Calculations on Ba$_{2}$YGaS$_{5}$ (Cmc2$_{1}$) with HSE06 yield a calculated E$_{g}$ of 2.7 eV. With PBE, we obtain for HfZrSi2O8 (C222) (-0.5% uniaxial strain along [100]) a calculated E$_{g}$ of 3.6 eV. With LDA+SOC, we obtain for an ultrathin sheet of HfSTe a calculated E$_{g}$ of 0.0 eV. Measurements on AgAlSe2 (I-42d) at ambient pressure find a band gap of 2.5 eV. Calculations on chalcopyrite AgAlSe2 (I-42d) (at 6 GPa) with HSE06@PBE yield a calculated E$_{g}$ of 2.4 eV. As measured, CaMoO4 (I41/a) has a band gap of 4.76 eV (single crystal, optical absorption edge). With HSE06@PBE, we obtain for scheelite-type CaMoO4 (I41/a) a calculated E$_{g}$ of 5.2 eV. With GW (G0W0@PBEsol), we obtain for PbSiC$_{2}$ (P3m1) a calculated E$_{g}$ of 1.2 eV. Experiment gives LiI (Fm-3m) a band gap of 6.0 eV. Calculations on LiI (Fm-3m) with GW (G0W0@LDA) yield a calculated E$_{g}$ of 6.1 eV. When Si3N4 (amorphous) is measured, the band gap is 5.0 eV (approximate value). With GFN1-xTB (tight binding), we obtain for willemite-II Si$_{3}$N$_{4}$ a calculated E$_{g}$ of 4.6 eV. Experimentally, unstrained CdTiO3 (phase not stated) has a band gap of 2.8 eV. Calculations on cubic CdTiO$_{3}$ (lattice parameters set to EuTiO$_{3}$ values) with LDA (VWN) yield a calculated E$_{g}$ of 0.0 eV. Calculations on Li$_{2}$VCrO$_{4}$ (C2/m) ([001] axis strained uniaxially by +3%) with HSE06 yield a calculated E$_{g}$ of 2.6 eV. With PBE0@PBE, we obtain for Hf$_{2}$ZrO$_{6}$ (P$\bar{3}$m1) a calculated E$_{g}$ of 6.2 eV. Calculations on SrGaGeH (P3m1) (-1% equibiaxial strain in (10$\bar{1}$0)) with LDA yield a calculated E$_{g}$ of 0.2 eV. In the lab, Si0.5Ge0.5 (alloy, amorphous) shows an optical gap of 1.43 eV (film, hydrogenated a-Si,Ge:H, about 50 at.% Ge, magnetron sputtered, Tauc plot). Calculations on ordered Si$_{0.5}$Ge$_{0.5}$ (P6$_{3}$mc) (-1.5% equibiaxial strain in (11$\bar{2}$0)) with SCAN yield a calculated E$_{g}$ of 0.2 eV. With PBEsol, we obtain for CsCdF2I (Pmmm) ((001) plane strained biaxially by +1%) a calculated E$_{g}$ of 2.0 eV. With PBEsol, we obtain for Li$_{7}$TaO$_{6}$ (R3) a calculated E$_{g}$ of 4.5 eV. In experiments on Pb0.5Sr0.5TiO3 (alloy), the optical gap is 3.55 eV (film). With r2SCAN, we obtain for SrTi$_{2}$PbO$_{6}$ (P4/mmm) (P = 2 GPa) a calculated E$_{g}$ of 2.3 eV.